Calculated properties

Q: What does r2SCAN+U+rVV10 give for FeBr2 (iron dibromide) in Pnnm?
A: The largest local moment is 3.62 Bohr magnetons, the μ0M is 0.00 T and the energy by which FM order is favored over the best competing order is -35.5 meV per magnetic atom.
When FeBr2 (P-3m1) is measured, the ordered moment is 4.2 μB (for Fe, 4.2 K) and the saturation moment per atom is 1.416 μB (in a saturating field, 4.2 K, magnetization above the metamagnetic transition at 3.15 T).